Computed values

r²SCAN+rVV10 gives monoclinic Ba₂OAtF (C2/m) a V/N of 29.1 Å³ per atom.
r²SCAN predicts that Ni15Al4Sn (P4/mmm) has a V/N of 11.3 Å³ per atom.
r²SCAN gives NaAm2S3 (Immm) a V/N of 24.0 Å³ per atom.
r²SCAN gives hexagonal HfCuZn (P6̄2m) a V/N of 15.6 Å³ per atom.
r²SCAN predicts that simple hexagonal Sn has a V/N of 27.5 Å³ per atom. Measurements on Sn (I41/amd) find a volume of 27.05 Å³/atom (diffraction).
r²SCAN gives tetragonal Cr₂Ga (I4/mmm) a V/N of 13.6 Å³ per atom.
r²SCAN+rVV10 gives triclinic C₈H₆BrNO₃ (P1̄) a V/N of 10.6 Å³ per atom.
r²SCAN gives tetragonal Ta₄CuP (P4/mcc) a V/N of 15.6 Å³ per atom.